Simulation summary

Experiment gives Zn2MgO3 (alloy, P63mc) a band gap of 3.99 eV (film, optical transmission). With SCAN, we obtain for Zn2MgO3 (P3m1) (+1.5% equibiaxial strain in (0001)) a calculated E_gap of 1.63 eV.
With DFT-PBE, we obtain for HfZrBa2O6 (P4/mmm) a calculated E_gap of 3.24 eV.
With DFT-PBE, we obtain for AlGaNP (Pmm2) (uniaxial [100] strain of +1%) a calculated E_gap of 0.00 eV.
Calculations on MgSnSTe (R3m) with GW (G₀W₀@PBE) yield a calculated E_gap of 0.46 eV.
Calculations on SnGeSb4Te8 (P2/m) with HSE06@PBE (remark: doubtful: the step to a band edge, which was taken from another method's bands, may not hold here) yield a calculated E_gap of 0.42 eV.
With DFT (LDA), we obtain for SnHg2 (Fm-3m) a calculated E_gap of 0.00 eV.
With DFT-HSE06, we obtain for PbGeSiO6 (P2) (at the lattice parameters of SnGeSiO6) a calculated E_gap of 3.09 eV.
With DFT-PBE, we obtain for Pb2SnS3 (I4/mmm) (uniaxial [001] strain of +0.75%) (remark: doubtful: the gap is so narrow that the bands may be crossed or inverted) a calculated E_gap of 0.09 eV.
In experiments on TiNi (Pm-3m), the band gap is 0 eV (austenite, metallic, no gap). Calculations on CsCl-type TiNi with LAK yield a calculated E_gap of 0.00 eV.
With DFT-PBE, we obtain for CuTaS2 (P63mc) (+3% equibiaxial strain in (0001)) a calculated E_gap of 0.00 eV.
Calculations on SnHfPb2O6 (P4mm) (P4mm ordering, 33% unlike pairs) with DFT-PBEsol yield a calculated E_gap of 2.36 eV.
Calculations on Ga4PN3 (P-43m) (at p = 15 GPa) with r2SCANh yield a calculated E_gap of 0.73 eV.